[r²SCAN] In₃Ho₅ [No. 87] (remark: 4f moments left out; the magnetic order is undecided): largest atomic moment = 0.73 μB, magnetisation = 0.06 T, size of the spin polarisation at Fermi level = 25 %
[r2SCAN+rVV10] Co5Ru3P4 [Pm]: formation energy = -0.49 eV per atom
[r²SCAN] LiInTiO4 [Imma]: magnetic moment = 0.00 μB per atom
[r2SCAN+rVV10] Tl2PbHgTe4 [C222]: formation energy = -0.16 eV per atom
[r²SCAN] KMn2P2 [I4/mmm]: lead of parallel spins over the best other order = -297 meV per magnetic atom
[r²SCAN] CuLi₂As [No. 216]: formation energy = -0.54 eV per atom
[HSE] cubic AlLiK₂F₆ [No. 225]: calculated least direct gap = 10.22 eV
[HSE] CaNa₂SbH [No. 123]: calculated band gap = 1.08 eV
[r²SCAN] shcherbinaite (V₂O₅): volume = 12.7 Å³ per atom; vs experiment: volume = 12.65 Å³/atom (diffraction)
[GGA-PBE] cubic antiperovskite K₃OI: calculated band gap = 1.04 eV
[r2SCAN+rVV10] Rb₂AsTe₂ [No. 2]: formation energy = -0.79 eV per atom
[r2SCAN+rVV10] ScSrF₅ [No. 71]: magnetic moment = 0.00 μB per atom
[GGA-PBE] MgZnS2 [P41212]: volume = 22.6 Å³ per atom
[r²SCAN] YLaF₆ [No. 31]: formation energy = -4.47 eV per atom
[r²SCAN] Co₇Ge [No. 187]: magnetic moment = 1.48 μB per atom
[GGA-PBEsol] CsRh2As2 [I4/mmm]: density = 7.03 g/cm³, states at Fermi level = 0.29 per eV per atom
[r²SCAN] Gd₂BaO₄ [No. 63]: formation energy = -3.44 eV per atom
[r²SCAN] BaCu2O3 [I41/amd]: volume = 14.4 Å³ per atom
[r2SCAN+U] Mn₂Na₆Cl₁₁ [No. 2]: magnetic moment = 0.00 μB per atom
[r²SCAN] HfTi2Ni9 [P63/mmc]: volume = 11.8 Å³ per atom
[the Bethe-Salpeter equation (on r2SCAN's bands)] KSiBO4 [I-4], gap: HSE06: binding energy of the lowest singlet exciton by the Bethe-Salpeter equation = 0.999 eV, height of the lowest singlet exciton above the lowest triplet = 117.7 meV
[HSE] cubic perovskite PbCsBr₃: calculated least direct gap = 2.13 eV
[r²SCAN] Cu₆Na₄O₅ [No. 190]: electronic permittivity by r2SCAN = 5.49
[r²SCAN] RuLiF₆ [No. 148]: magnetic moment = 0.00 μB per atom
[r2SCANh] Sb₂Se₃ [No. 164]: calculated band gap = 0.77 eV; vs experiment: Sb2Se3 (phase not stated): band gap = 1.2 eV (direct, approximate)
[r²SCAN] Ir₂ThP₂ [No. 129]: calculated band gap = 0.00 eV
[r2SCANh] Ta₃Hf₄In₃O₂₀ [No. 2]: calculated band gap = 5.23 eV
[r2SCAN+U] V5O8 [P-1]: volume = 10.2 Å³ per atom
[r2SCAN+rVV10] Rb2(OH)2·H2O [P42cm]: formation energy = -1.29 eV per atom
[GGA-PBE] WCr₂O₆ [No. 163]: volume = 10.3 Å³ per atom; vs experiment: WCr2O6 (P42/mnm): volume = 10.28 Å³/atom (diffraction)
[HSEsol] YLaCl₃ [No. 12]: calculated band gap = 0.73 eV
[r2SCAN+rVV10] ullmannite-type IrSbS: magnetic moment = 0.00 μB per atom